BiAl3Sb2O6 (C2/m)
functional: HSE06
ΔH_f: -1.92 eV/atom

AuYSi (P-6m2)
functional: SevenNet-l3i5 (machine-learned potential)
average volume per atom: 20.7 Å3/atom
experimental value: AuYSi (P63mc): volume = 20.03 Å³/atom (diffraction)

Cs6B2S5O (Pm)
functional: r2SCAN+D3(BJ)
remark: doubtful
orientationally averaged effective hole mass (harmonic average): 3.522 m_0

SnS2 (P4_2/nmc)
functional: r2SCAN+D3(BJ)
remark: without LO-TO splitting
highest optical phonon frequency at Γ: 389 cm-1
experimental value: SnS2 (P-3m1): highest zone-centre phonon = 339 cm⁻¹ (single crystal, room-temperature far-infrared reflectivity)

LaAuZn2Ga (I4mm)
functional: PBEsol
in-plane ρ_0 × λ (⊥ c): 11.54 10⁻¹⁶ Ω m²
ρλ figure of merit for c-axis transport: 15.14 10⁻¹⁶ Ω m²
Poisson's ratio from the Hill-averaged bulk and shear moduli: 0.341
speed of sound (longitudinal, polycrystalline): 3.846 km s⁻¹
transverse wave speed c_T in a polycrystalline solid: 1.889 km s⁻¹
Debye temperature from elastic constants: 234.1 K

Sn3PtLa2 (Imm2)
functional: PET-OMAD-S (machine-learned potential)
average volume per atom: 27.4 Å3/atom

Bi2Si2O7 (C2/m)
functional: r²SCAN
orientationally averaged effective hole mass (harmonic average): 0.930 m_0

WCu4Al3 (I4/mmm)
functional: SevenNet-l3i5 (machine-learned potential)
Voigt–Reuss–Hill shear modulus: 46.93 GPa
Young's modulus (Voigt–Reuss–Hill average): 127.8 GPa
elastic tensor component C11: 195.0 GPa
elastic tensor component C12: 112.1 GPa
elastic tensor component C13: 145.2 GPa
elastic tensor component C33: 198.7 GPa

InGeSb (Cm)
functional: optB88-vdW
remark: doubtful: it includes the strain energy of another functional's geometry
ΔH_f: 0.19 eV/atom

SnSc2 (I4/mmm)
functional: PBEsol
remark: without LO-TO splitting
highest optical phonon frequency at Γ: 213 cm-1

Ag2GeTe2S (Cmc21)
functional: MACE-MPA-0 (machine-learned potential)
remark: without LO-TO splitting
highest optical phonon frequency at Γ: 266 cm-1

ZnCuAgSc (F-43m)
functional: PET-MAD-S 1.6 (machine-learned potential)
remark: without LO-TO splitting
highest optical phonon frequency at Γ: 232 cm-1

Al5InAs3P3 (P3m1), biaxial ε_∥ = -1%, (0001) plane
functional: GFN1-xTB (tight binding)
E(ε) − E(0): 1.817 meV atom⁻¹
average of the two in-plane principal stresses (tension taken as positive): -1.337 GPa

VMoS3Se (P3m1)
functional: SCAN+rVV10
magnetization M: 0.16 Bohr magnetons per atom

HgCd5Se2Te4 (C2)
functional: Stillinger-Weber (force field)
Voigt–Reuss–Hill shear modulus: 21.31 GPa
Young's modulus (Voigt–Reuss–Hill average): 55.34 GPa
largest normal-mode wavenumber at the simulation cell's Brillouin-zone center: 232.0 cm-1
mixing enthalpy with respect to I-4m2 Hg3SeTe2 and I-4m2 Cd3SeTe2: 3.942 meV atom⁻¹
Poisson's ratio from the Hill-averaged bulk and shear moduli: 0.298
speed of sound (longitudinal, polycrystalline): 3.451 km s⁻¹

Pb3ZrSr4O12 (P-1), (010) in-plane biaxial strain of +1.6%, no out-of-plane cell relaxation
functional: PBEsol
E(ε) − E(0): 6.465 meV atom⁻¹
average of the two in-plane principal stresses (tension taken as positive): 4.338 GPa

SnRaO3 (Pm-3m)
functional: PBEsol
average volume per atom: 14.5 Å3/atom

Rh3RuMo2Si2 (I4mm), [110] axis strained by -2.4%, remaining dimensions unchanged
functional: HSE06
D(E) averaged from about 0.2 eV below to about 0.2 eV above E_F: 0.293 states/eV per atom

spinel In2MgSe4
functional: DD-RSH-CAM
calculated bandgap energy: 2.06 eV

Al2GaInN4 (I-42m)
functional: HSE03
calculated bandgap energy: 2.91 eV

rutile-type ZrO2, 8 GPa
functional: rigid-ion Morse (force field)
remark: without LO-TO splitting
highest optical phonon frequency at Γ: 980 cm-1
experimental value: ZrO2 (monoclinic, P21/c) at ambient pressure: highest zone-centre phonon = 753 cm⁻¹ (powder, Raman spectroscopy)

InY3N (Pm-3m), biaxial ε_∥ = +2.25%, (001) plane
functional: PET-OMat-S (machine-learned potential)
remark: without LO-TO splitting
highest optical phonon frequency at Γ: 417 cm-1

Pd2NbZr3 (P4/mmm)
functional: r²SCAN
ΔH_f: -0.40 eV/atom

AuZr2Hf (P4/mmm)
functional: BEEF-vdW
D(E) averaged from about 0.2 eV below to about 0.2 eV above E_F: 0.830 states/eV per atom
average Fermi velocity: 2.584 10⁵ m/s

SnZn2AuLa (Imm2)
functional: PBEsol+SOC
calculated bandgap energy: 0.00 eV

TiGa3AlO8 (Cm)
functional: LDA
orientationally averaged effective hole mass (harmonic average): 2.979 m_0

K2Ag2SeTe (P-6m2)
functional: AM05
ΔH_f: -0.62 eV/atom

ZnHgBeSe3 (Imm2), cell parameters taken from BeHgZnS3
functional: HSE06
calculated min. direct gap: 2.095 eV

ordered Si0.5Ge0.5S2 (I4_1/a)
functional: r2SCAN+D3(BJ)
average volume per atom: 21.5 Å3/atom

Sn2ZnHgP4 (I-4)
functional: PET-OMAD-S (machine-learned potential)
remark: without LO-TO splitting
highest optical phonon frequency at Γ: 344 cm-1

Ga3InN3As (Cm), biaxial ε_∥ = +1%, (010) plane
functional: HSE06
calculated bandgap energy: 0.00 eV

Sc2SeP (R-3m)
functional: PBEsol
direction-averaged ρλ: 14.98 10⁻¹⁶ Ω m²
in-plane ρ_0 × λ (⊥ c): 12.76 10⁻¹⁶ Ω m²
Poisson's ratio from the Hill-averaged bulk and shear moduli: 0.228
speed of sound (longitudinal, polycrystalline): 6.418 km s⁻¹
transverse wave speed c_T in a polycrystalline solid: 3.811 km s⁻¹
Debye temperature from elastic constants: 471.6 K